With PET-OMat-S (machine-learned potential), we obtain for trigonal CrNbMo<sub>2</sub>C<sub>2</sub> (space group P3m1) an average volume per atom of 12.3 Å³ per atom. With r2SCAN meta-GGA, we obtain for wurtzite InSb (space group P63mc) an average volume per atom of 35.2 Å³ per atom. Experimentally, InSb (F-43m) has a volume of 34.12 Å³/atom (diffraction). With DFT (PBEsol), we obtain for Y3In2Al2GaN8 (space group Cm) (+2.4% uniaxial strain along [100], other dimensions held) a m<sub>e</sub>* of 0.55 mₑ. With MACE-MPA-0+D3(BJ) (machine-learned potential), we obtain for tetragonal KYPb<sub>2</sub>O<sub>6</sub> (space group I-42m) (remark: without LO-TO splitting) a highest-frequency Γ mode without LO–TO splitting of 611 1/cm. With r2SCAN+D3(BJ), we obtain for 4H-silicon carbide (space group P6<sub>3</sub>mc) (started as P63mc (form 2)) a calculated band gap of 2.61 eV. Experiment gives SiC (P63mc) a band gap of 3.2 eV (4H, indirect). With DFT-LDA, we obtain for cubic mercury telluride (space group F-43m) (+1.6% uniaxial strain along [110]) (remark: without LO-TO splitting) a highest-frequency Γ mode without LO–TO splitting of 117 1/cm. In the lab, HgTe (zinc blende, F-43m) shows a highest zone-centre phonon of 116 cm⁻¹ (film, 1.5 K, resonant Raman scattering). With DFT (PBEsol), we obtain for tetragonal Bi<sub>2</sub>FeAlO<sub>6</sub> (space group P4/mmm) (at 3 GPa) a volume strain ε<sub>V</sub> of -1.477 %. Calculations on B2 TiCu (space group Pm-3m) with PET-OMAD-S (machine-learned potential) yield a heat of formation of -0.04 eV per atom. In experiments on TiCu (P4/nmm), the formation enthalpy is -22.25 kJ/mol (calorimetry). Calculations on monoclinic Sn<sub>3</sub>GeSi<sub>2</sub>N<sub>8</sub> (space group Pm) (+1.5% biaxial strain in the (100) plane) with PET-OMAD-S+D3(BJ) (machine-learned potential) yield a ΔE vs. the undeformed cell of 5.118 meV atom⁻¹ and a mean in-plane stress σ<sub>∥</sub> (positive = tensile) of 4.132 GPa. Calculations on InGaAl₂O₆ (space group R3) (at a pressure of 5 GPa) with HSE06@PBE yield a calculated band gap of 5.15 eV. Calculations on beta-NiZn (space group Pm-3m) (-3.6% uniaxial strain along [001], other dimensions held) with r2SCAN meta-GGA yield a near-Fermi-level density of states (DOS, window half-width ≈ 0.2 eV) of 0.494 states/eV per atom, a mean magnitude of the group velocity on the Fermi surface of 5.323 10⁵ m/s and a tension-positive uniaxial stress of -6.666 GPa. Calculations on V2MoS6 (space group P42/mnm) (at 5 GPa) with r2SCAN meta-GGA yield a calculated band gap of 0.00 eV.